## (010)-oriented TaMo₄ surface [No. 69], 4.5 Å thick layer
LDA results
surface energy: 3.03 J/m2

## Ag₃ClBr₂ [No. 164], point defect Hg_Ag (next to 3 Br and 3 Cl), site fraction 1/12
PBE results
computed gap between filled and empty levels: 0.000 eV

## RuWO₅ [No. 51], point defect Ta_W, site fraction 1/4
PET-MAD-S 1.6 (machine-learned potential) results
substitution energy: -2.54 eV

## (101̄0)-oriented L11 NiCu surface, 5.7 Å thick layer
LDA results
remark: doubtful: it includes the strain energy of another functional's geometry
surface energy: 2.54 J/m2

## (001)-oriented TiNiGe surface [No. 62], 10.6 Å thick layer
PBEsol results
mean distance to the nearest neighbour: 2.425 Å
distance between the film's outermost nuclei: 9.250 Å
shortest distance between two atoms: 2.310 Å

## Ta₃V [No. 10], neutral vanadium antisite on the Ta site (14-fold site), biaxial ε_∥ = -0.8% in (001) ({211} in cubic indices), 32 atoms/cell, Ta-rich chemical potentials
BLYP results
remark: doubtful: it includes the strain energy of another functional's geometry
defect formation energy: -0.75 eV

## (100)-oriented Cu₂GaBSe₄ surface [No. 82], 10.8 Å thick layer
HSE03 results
ionization energy: 5.71 eV

## GaAl₇N₈ [No. 8], neutral point defect Va_Al (site 6 of 7), calculated in a cell of 32 atoms
LDA results
mean outward shift of the defect site's first shell of neighbours: 0.208 Å
largest shift of a host atom: 0.234 Å

## tetragonal BaFe2As2 [I4/mmm]
PBEsol results
density of states within about 0.4 eV of the Fermi level: 0.824 states/eV per atom

## (311)-oriented body-centered cubic strontium surface, 9.4 Å thick layer
PBEsol results
work function: 2.51 eV
experiment: Sr (Fm-3m): work function = 2.76 eV

## hexagonal diamond silicon [No. 194]
HSE06 results
computed band gap: 0.97 eV
experiment: band gap = 1.2 eV (4-layer polytype, optical transmission)

## (100)-oriented In₃Ga₂AlP₆ surface [No. 5], 6.0 Å thick layer
HSE06@PBE results
ionization energy: 5.86 eV